compound; space group; case; experiment; theory; remark; result
VHfTaC3 (vanadium hafnium tantalum carbide); P-3m1; -; -; HSE06; -; computed band gap 0.00 eV
Cd3Zn3S2Te4; Cm; +1.5% (001) biaxial strain; -; GGA-PBEsol; -; computed band gap 0.15 eV
In-Au-Sn compound InAuSn; F-43m; fixed InNiSn cell; -; r²SCAN; -; computed band gap 0.00 eV
Ca3Zn5S7Se; P3m1; -; -; HSE06; -; computed smallest direct gap 2.453 eV
antifluorite dicalcium stannide; -; -; Ca2Sn (PbCl2 type, Pnma): band gap 0.9 eV; LDA; -; computed band gap 0.61 eV
GeSn; Pmna; -; -; LDA; -; density of states within about 0.2 eV of the Fermi level 0.074 states/eV per atom
CdIn2Te2Se2; C2; -; -; r²SCAN+D3(BJ); -; hole mass (harmonic mean over directions) 0.245 m_e
calcium oxide; P4_2/mnm; -; CaO (Fm-3m): volume 13.91 Å³/atom (diffraction); HSE06; -; volume 18.4 Å³ per atom
Ba2ZnF6 (barium zinc fluoride); P-3m1; -; -; HSE06+BSE; -; "binding energy of the lowest direct exciton 1.729 eV; refractive index at 589 nm with excitons 1.657"
GeSiO4; Cmmm; -; -; r²SCAN; -; "lattice constant a 6.047 Å; lattice constant b 6.112 Å; lattice constant c 2.776 Å; density 5.332 g/cm³; mean distance to the nearest neighbour 1.804 Å; shortest distance from Ge to its first shell of neighbours 1.854 Å"
Hf3SeS4Te; P1; -; -; LDA; doubtful: it includes the strain energy of another functional's geometry; energy of mixing from Hf3Se5Te and Hf3S5Te in the R3 structure 0.087 meV/atom
In3Ga2N5 (indium gallium nitride); I-4m2; -; -; PET-OMAD-S (machine-learned potential); -; energy of formation -0.20 eV per atom
CsRbBr2 (cesium rubidium bromide); R-3m; -; -; PET-OMAD-S (machine-learned potential); -; volume 43.1 Å³ per atom
In3Ga2P5 (indium gallium phosphide); I-4m2; -; -; GGA-PBEsol; -; volume 23.2 Å³ per atom
CuSnAsTe; R3m; -; -; GGA-PBEsol; -; volume 26.7 Å³ per atom
Lu2CN2O2; P6_3/mmc; -; -; SevenNet-l3i5 (machine-learned potential); without LO-TO splitting; top optical phonon 2359 cm⁻¹